First-principles data

We ran r2SCAN on Va_C (q = 0) (next to 3 Ti and 3 V) in trigonal VTi3Si2C2 (P3m1, #156) (supercell of 32 atoms) and found that its average outward relaxation of the first-neighbor shell around the defect is 0.046 Å and its greatest distance moved by any host atom is 0.079 Å. We ran PBE on monoclinic Co5FeMn2 (C2/m, #12) and found that its D(E) averaged from about 0.4 eV below to about 0.4 eV above EF is 1.196 states/eV per atom, its near-EF spin polarization is -19.59 % and its max. atomic spin moment ms is 2.588 μ_B. In the lab, SnS2 (P63mc) shows a band gap of 2.22 eV (4-layer polytype, optical absorption). We ran PBEsol+D3(BJ) on 4H-SnS2 (P63mc) and found that its calculated VBM–CBM gap is 0.9 eV. When a neutral Se vacancy (next to 1 Bi and 5 Sb) in a sheet of BiSb3Se2Te4 (20-atom cell) is calculated with LAK, the electron affinity χ is 3.9 eV.